Calculated properties

Task: estimate the HSE06 hybrid DFT result for In2LaPt [Cmcm, #63].
Answer: theoretical band gap 0.00 eV

When GeSe3 (amorphous) is measured, the optical gap is 2.12 eV (film, evaporated, annealed at 250 C, Tauc plot).
Task: estimate the HSE06 hybrid DFT result for GeSe3 [P2_1/m, #11].
Answer: theoretical band gap 0.24 eV

Q: What does HSE06 hybrid DFT give for Au2CoNb [P4/mmm, #123] (using the NbIr2Co cell parameters)?
A: The theoretical band gap is 0.00 eV.

Task: estimate the r²SCAN-L result for GeOSr3 [Pnma, #62].
Answer: theoretical band gap 0.60 eV

Task: estimate the r²SCAN0 result for Na2Se2Sr [P-3m1, #164] ((11-20) in-plane biaxial strain of +1%).
Answer: theoretical band gap 4.30 eV

Experimentally, BaCuSeF (P4/nmm) has a band gap of 3.0 eV (298 K, bulk sample, undoped).
Q: What does DFT-LDA give for BaCuSeF [P4/nmm]?
A: The theoretical band gap is 1.25 eV.

Q: What does HSE06 hybrid DFT give for Sn4O5 [C2/m]?
A: The theoretical band gap is 0.00 eV.

In the lab, unstrained W (Im-3m) shows a band gap of 0 eV (a metal, no gap).
Q: What does DFT-LDA give for W [Im-3m, #229] ([110] axis strained by -1.5%, remaining dimensions unchanged)?
A: The theoretical band gap is 0.00 eV.